DFT-PBE gives calcium lead titanium oxide (CaPbTi2O6) (P4mm) (external pressure of 5 GPa) a lowest optical phonon at the zone centre (negative if imaginary) of 57.04 cm⁻¹, a mean electronic relative permittivity of 6.527, a long-wavelength refractive index (mean over directions) of 2.555 and a birefringence (extraordinary less ordinary index) of -0.148. SevenNet-l3i5 (machine-learned potential) predicts that MgZnSnO4 (Imma) has a lowest optical phonon at the zone centre (negative if imaginary) of 111.4 cm⁻¹. DFT-PBE gives pyrophanite (MnTiO3) (R-3) a density of 4.568 g/cm³, a mean distance to the nearest neighbour of 1.934 Å, a lattice constant a of 5.161 Å, a lattice constant c of 14.26 Å and a mean distance from the Ti site to its 6 nearest neighbours of 2.005 Å. When MnTiO3 (R-3) is measured, the density is 4.55 g/cm³ (hexagonal, 298 K) and a = 5.155, c = 14.18 Å (pyrophanite, ilmenite type, 298 K, X-ray diffraction). DFT (LDA) gives GST (Cm) (remark: doubtful: it includes the strain energy of another functional's geometry) a formation energy of -0.02 eV per atom. In the lab, Ge2Sb2Te5 (layered tetradymite-like, P-3m1) shows a formation enthalpy of -96.16 kJ/mol (298 K, silver-saturated, extrapolated from 455-505 K, EMF of galvanic cells). DFT (r2SCAN) predicts that the Lu-Cu-Ga compound Lu2CuGa8 (P4/mmm) has a volume of 17.6 Å³ per atom. DFT-PBE gives zincblende copper(I) bromide a volume of 23.7 Å³ per atom. In experiments on it, the volume is 23.09 Å³/atom (diffraction). DFT (r2SCAN) gives TiAu2 (I4/mmm) a magnetic moment of 0.18 μB per atom. non-SCC DFTB (tight binding) gives alpha-quartz silica (external pressure of 4 GPa) a volume of 11.0 Å³ per atom. Measurements on SiO2 (P3221) at ambient pressure find a volume of 12.55 Å³/atom (diffraction). GW (G0W0 from PBE) gives ScGaB2N4 (P-42m) (+1.6% uniaxial strain along [110], other dimensions held) a calculated smallest direct gap of 3.698 eV. PET-OMat-S (machine-learned potential) predicts that lead tin titanium oxide (Pb2SnTiO6) (R3m) (ε_[0001] = -1.6%, uniaxial) has an energy relative to the unstrained cell of 1.905 meV/atom and a uniaxial stress, positive in tension of -2.804 GPa. DFT (LDA) predicts that barium ruthenium niobium oxide (Ba2RuNbO6) (Fm-3m) has a density of states within about 0.2 eV of the Fermi level of 0.390 states/eV per atom, a spin polarisation near the Fermi level of -60.68 % and a largest spin moment on one atom of 0.745 μB. rSCAN gives stannite-type copper zinc silicon sulfide a hole mass (harmonic mean over directions) of 0.562 m_e.